First-principles data

hybrid DFT (HSE06) gives Al4SiO8 in C2/m an aa component of the lattice thermal conductivity tensor at 300 K (phonon Boltzmann equation, DFT-HSE06) of 17.26 W/(m K), a b-axis lattice thermal conductivity at 300 K (HSE06, phonon BTE) of 42.74 W/(m K), a lattice thermal conductivity along the c axis at 300 K (BTE, HSE06) of 22.51 W/(m K), a phonon mean-free-path at a normalised accumulated thermal conductivity of 0.5 at 300 K (Peierls–Boltzmann equation, HSE06) of 49.6 nm, a κL,avg (300 K, isotopically pure, BTE, HSE06) of 28.32 W/(m K) and a fraction of the scattering of heat-carrying phonons arising from four-phonon (4ph) processes in an HSE06 Boltzmann transport calculation at 300 K of 3.3 %.
Experimentally, CdS (F-43m) has a volume of 24.81 Å³/atom (diffraction). DFT (r2SCAN) predicts that CdS in P6_3mc has a cell volume per atom of 25.4 Å³/atom.
hybrid DFT (HSE06) gives CuIn5Se4S4 in P-42m a cell volume per atom of 26.6 Å³/atom.
r2SCAN+U, with HSE06's ε∞ gives La2FeCrO6 in P2_1/c a maximum phonon frequency ω_max at Γ (with NAC) of 694 cm^-1.
DFT (r2SCAN) predicts that ScZr4S8 in R-3m has a calculated electronic band gap of 0.00 eV.
DFT (r2SCAN) predicts that Zr4ZnGa3 in Imm2 has a formation energy per atom of -0.60 eV atom⁻¹.
r2SCAN+rVV10 predicts that the (010) face of CaH4P2O8 in P-1 has a γ_surf of 0.47 J/m^2.
r2SCAN+U predicts that Mn2Sn3O8 in P6_3mc has a magnetization M of 0.00 μB per atom.
DFT (r2SCAN) predicts that the (0001) face of LaHfSbO6 in P312 has a γ_surf of 1.11 J/m^2.
DFT (r2SCAN) predicts that GdCdSn in P-62m has a magnetization M of 2.59 μB per atom.
the bands' velocities (r2SCAN, with PBEsol's spin-orbit correction) gives LuPdGa in Pnma a r²SCAN intraband plasma frequency with spin-orbit coupling correction, if any of 4.37 eV.
DFT (r2SCAN) predicts that Sc4P3S in Cmmm has a formation energy per atom of -1.85 eV atom⁻¹.
DFT (r2SCAN) gives FeCo2Sn3 in Pmma a density of 8.37 g cm⁻³, an energy relative to competing phases of 141 meV atom⁻¹, an atomisation energy per atom of 3.92 eV atom⁻¹ and a density of states at the Fermi level of 0.53 per eV per atom.
DD-RSH-CAM with spin-orbit coupling gives ZnScGaO4 in R3m a calculated energy by which the lowest direct gap exceeds the band gap with the DD-RSH-CAM functional of 0.00 eV.
DFT (r2SCAN) predicts that Tm5URu6 in Immm has a formation energy per atom of -0.57 eV atom⁻¹.
DFT (r2SCAN) predicts that Ba2CaO3 in P-3m1 has a modulus of rigidity (G) of 42 GPa and a Young's modulus of 108 GPa.
B3LYP gives Cu2SiSe3 in Cc a formation energy per atom of -0.42 eV atom⁻¹.
hybrid DFT (HSE06) predicts that TlTeS in P1 has a calculated min. direct gap of 1.30 eV.
DFT-PBEsol gives Bi2Ru2O7 pyrochlore a cell volume per atom of 12.2 Å³/atom.
DFT (r2SCAN) predicts that Ca2Rh3P in R-3m has a calculated electronic band gap of 0.00 eV.
hybrid DFT (HSE06) predicts that CaGe2O5 in P-1 has a formation energy per atom of -2.15 eV atom⁻¹.
DFT (r2SCAN) gives LuFe4Al8 in I4/mmm a magnetization M of 0.53 μB per atom.
isotropic Eliashberg theory in r2SCAN predicts that Mo2Si in P-31m has a Tc obtained from the isotropic Eliashberg equations with the r²SCAN functional of 0.2 K.
r2SCAN, from the optical spectrum predicts that FeCo7 in Fm-3m has a Drude plasma energy ħω_p of 7.07 eV.
r2SCANh gives InAl2Sb3 in Cc a calculated min. direct gap of 1.76 eV, a calculated electronic band gap Eg with SOC included of 1.54 eV, a density of 4.78 g cm⁻³ and an energy relative to competing phases of 3 meV atom⁻¹.
As measured, Zr2Ni (I4/mcm) has a superconducting temperature of 1.52 K. isotropic Eliashberg theory in r2SCAN predicts that C16 Zr2Ni in I4/mcm (spin-orbit: if heavy) has a Tc (isotropic Migdal–Eliashberg) of 4.8 K.
DFT (r2SCAN) gives MgCdZn2Se4 in I-42m a cell volume per atom of 25.0 Å³/atom.
DFT (r2SCAN) gives ZrVF6 in Fm-3m a density of 3.16 g cm⁻³, an energy relative to competing phases of 0 meV atom⁻¹ and an atomisation energy per atom of 5.62 eV atom⁻¹.
hybrid DFT (HSE06) gives CaMgS2 in R-3m a calculated min. direct gap of 4.68 eV, a density of 2.63 g cm⁻³ and an energy relative to competing phases of 30 meV atom⁻¹.
r2SCAN+U, with HSE06's ε∞ gives LaMoO4 in C2/c a maximum phonon frequency ω_max at Γ (with NAC) of 822 cm^-1.
DFT (r2SCAN) predicts that Mn2Ni5Ge in P4/mmm has a maximum local moment m_max of 3.62 Bohr magnetons, a saturation magnetisation μ_0M_s of 1.23 T, a magnitude of the spin polarization at the Fermi level of 38 % and an energy change from FM to the most stable non-FM ordering of 18 meV per magnetic atom.
r2SCAN+U+rVV10 predicts that cubic BAs has a magnetization M of 0.00 μB per atom.